Computed values

Q: What does GGA-PBEsol give for GaAsO4 in I-4 (remark: without LO-TO splitting)?
A: The highest optical phonon frequency at Γ is 875 1/cm.

Q: What does HSE06 give for AlBP2 in P-4m2?
A: The computed E_gap is 1.43 eV.

Q: What does rVV10 give for ZrTi2SSe5 in P3m1?
A: The bulk modulus B0 is 37 GPa.

Q: What does LDA give for GaN in Cmc21?
A: The computed E_gap is 2.01 eV.
When GaN (wurtzite, P63mc) is measured, the band gap is 3.5 eV.

Task: estimate the r2SCAN+SOC result for Mg2HgZn2Se5 in R3m.
Answer: electron effective mass 0.13 m_e

Task: estimate the optB88-vdW result for Cs2K2CdP2 in R-3m.
Answer: electron effective mass 0.30 m_e

Q: What does GGA-PBEsol give for SrPdH4 in Immm?
A: The aggregate shear-wave velocity VS is 1.982 km s⁻¹ and the Debye temperature ΘD from the average sound velocity is 289.4 K.

Q: What does PBEsol+D3(BJ) give for CdMg3Se4 in Pmm2?
A: The computed E_gap is 1.96 eV.

Q: What does GGA-PBEsol give for Sr3InO in Pm-3m?
A: The bulk modulus B0 is 42 GPa.

Q: What does SevenNet-l3i5 (machine-learned potential) give for B11 TiCu (+1.5% biaxial strain parallel to (110))?
A: The lowest optical-branch frequency at the BZ center (negative for an imaginary mode) is 144.9 1/cm.

Task: estimate the r²SCAN result for ZrGe in Cmcm (-3% biaxial strain parallel to (001)).
Answer: d_max from Zr to its first coordination shell 2.916 angstrom and εzz (z normal to the (001) plane) 2.904 %

Task: estimate the SevenNet-0 (machine-learned potential) result for LiCa4Al3N6 in Im-3m.
Answer: bulk modulus B0 40 GPa

Q: What does r²SCAN give for rhombohedral KNbO3 in R3m (+0.5% uniaxial strain along [1-100]) (remark: doubtful: the cells may differ in a second way, such as a distortion that only some of them made, so their differences needn't come from the stated change)?
A: The lowest optical-branch frequency at the BZ center (negative for an imaginary mode) is 185.1 1/cm, the κl,avg (300 K) is 9.164 W m⁻¹ K⁻¹, the lattice thermal conductivity perpendicular to the c axis at 300 K is 8.943 W m⁻¹ K⁻¹, the c-axis lattice thermal conductivity at 300 K is 9.608 W m⁻¹ K⁻¹ and the average lattice thermal conductivity of the isotopically pure crystal at 300 K is 9.219 W m⁻¹ K⁻¹.
Measurements on unstrained KNbO3 (orthorhombic, Amm2) find a thermal conductivity of 4 W/(m K).

Task: estimate the r2SCANh result for B2Al4P5As in P3m1 (+1.5% biaxial strain parallel to (0001)).
Answer: computed smallest valence-to-conduction band gap at the same k-point 1.462 eV, strain energy 4.882 meV per atom and ⟨σ∥⟩ (tension positive) 2.954 GPa

Task: estimate the GGA-PBEsol result for GaAuBi2 in R3m (at 3 GPa).
Answer: N(E) within ~0.2 eV of EF 0.427 states/eV per atom and mean Fermi velocity ⟨vF⟩ 7.169 10⁵ m/s

Task: estimate the LDA (VWN) result for SrRhNiGa2 in I-4m2.
Answer: N(E) within ~0.2 eV of EF 0.407 states/eV per atom

Task: estimate the HSE06 result for W2Al in I4/mcm.
Answer: V/N 15.2 Å³ per atom

Task: estimate the r²SCAN result for CuHg2AlSe4 in I-4.
Answer: lowest optical-branch frequency at the BZ center (negative for an imaginary mode) 29.27 1/cm and lattice thermal conductivity perpendicular to the c axis at 300 K 0.919 W m⁻¹ K⁻¹

Task: estimate the HSE06 result for α-PbO2-type MgH2 (initial structure: Pbcn) (remark: doubtful: it includes the strain energy of another functional's geometry).
Answer: formation energy per atom -0.22 eV per atom
Experimentally, MgH2 (P42/mnm) has a formation enthalpy of -75.3 kJ/mol (298.15 K).

Q: What does r²SCAN give for Mg2Cd3SSe4 in R3m (+1.5% biaxial strain in the (0001) plane)?
A: The lowest optical-branch frequency at the BZ center (negative for an imaginary mode) is 27.09 1/cm, the average ε∞ is 5.355 and the directionally averaged long-wavelength refractive index is 2.314.

Q: What does GGA-PBEsol give for Sn2GePb7 in R3m?
A: The N(E) within ~0.2 eV of EF is 0.237 states/eV per atom.

Q: What does r²SCAN give for NbTiMo4 in Cmmm?
A: The lowest optical-branch frequency at the BZ center (negative for an imaginary mode) is 191.8 1/cm.

Q: What does r²SCAN give for CsRbH2S2 in Pm?
A: The V/N is 29.1 Å³ per atom.

Q: What does r²SCAN give for InB4N5 in Imm2?
A: The electron effective mass is 0.51 m_e.